1. monoclinic ordered In0.5Ga0.5P (Cm, no. 8), neutral native In interstitial (In_i), 32-atom cell: MS-PBEl calculated largest gap near EF 1.125 eV, calculated energy of the lowest unoccupied state relative to the highest occupied state 0.000 eV [experiment: undoped In0.5Ga0.5P (phase not stated): band gap = 1.8 eV]
2. monoclinic Pt2GeSi2 (P21/m, no. 11), (010)-oriented surface, 3.6 Å film: TM (remark: doubtful: it includes the strain energy of another functional's geometry) surface energy per unit area 1.26 J m-2
3. tetragonal BaAg2Al2 (I4/mmm, no. 139), (100)-oriented surface, 8.9 Å film: mBEEF (remark: doubtful: it includes the strain energy of another functional's geometry) surface energy per unit area 0.76 J m-2
4. orthorhombic ordered Sc0.625In0.25Al0.125N (C222, no. 21), O on the N site (ON) (next to 1 Al, 1 In and 4 Sc), 1 in 16: r2SCAN+rVV10 energy of substitution -2.30 eV
5. Ti6Al2N (P-3m1), Ga substituting for Al, 1 in 6: HSE energy of substitution -0.22 eV
6. cubic GaAl6BN8 (F-43m, no. 216), neutral native Ga interstitial (Ga_i), 32-atom cell, from the pure elements: HSE (remark: doubtful: it includes the strain energy of another functional's geometry) formation enthalpy 5.39 eV
7. wolframite-type MgWO4, Sr on the W site (SrW), 1 in 8: LDA (remark: doubtful) calculated largest gap near EF 2.031 eV [experiment: MgWO4 (P2/c): optical gap = 4.17 eV (at an unstated temperature, by ultraviolet–visible spectroscopy, on a sample made by solid-state reaction)]
8. hexagonal UPtGa (P-62m, no. 189): GGA-PBEsol magnetic moment per atom 0.68 μB per atom [experiment: saturation moment per atom = 0.4 μB (Fe2P type, polycrystal, 4.2 K, spontaneous moment)]
9. orthorhombic Cd5ZnS4Se2 (Pmm2, no. 25), neutral Cd vacancy (VCd) (next to 3 S and 1 Se), 24-atom cell, from the pure elements: r²SCAN formation enthalpy 4.32 eV
10. tetragonal MoAl (P4/nmm, no. 129), (100)-oriented surface, 9.6 Å film: HSE electron work function 3.98 eV
11. ReTe2, film, in (001) orientation,, about 13 Å thick, with Se for the outermost Te: LDA calculated band gap 0.00 eV
12. monoclinic Ca2Pt2In (C2/c, no. 15), (100)-oriented surface, 14.5 Å film: BEEF-vdW average DOS within approximately ±0.2 eV of the Fermi level 0.482 states/eV per atom
13. orthorhombic KTaO3 (Amm2, no. 38): HSE unit cell dimension a 3.988 Å, cell length b 5.640 Å, lattice parameter c 5.640 Å, density 7.018 g/cm^3, mean distance to the closest neighbouring atom 2.158 Å, average distance between Ta and its 6 nearest neighbours 1.994 Å [experiment: KTaO3 (cubic perovskite, Pm-3m): density = 7.012 g/cm³]
14. Au3Ag5In4 (P3m1): r²SCAN average DOS within approximately ±0.4 eV of the Fermi level 0.288 states/eV per atom
15. Pd5Cu3 (Cmmm), neutral Pd vacancy (site 2 of 3), 32-atom cell, Pd-rich: GGA-PBEsol formation enthalpy 1.48 eV
16. chalcopyrite MgSiAs2, Y on the Mg site (YMg), 1 in 16: r2SCAN+D3(BJ) (remark: doubtful: it includes the strain energy of another functional's geometry) energy of substitution 0.47 eV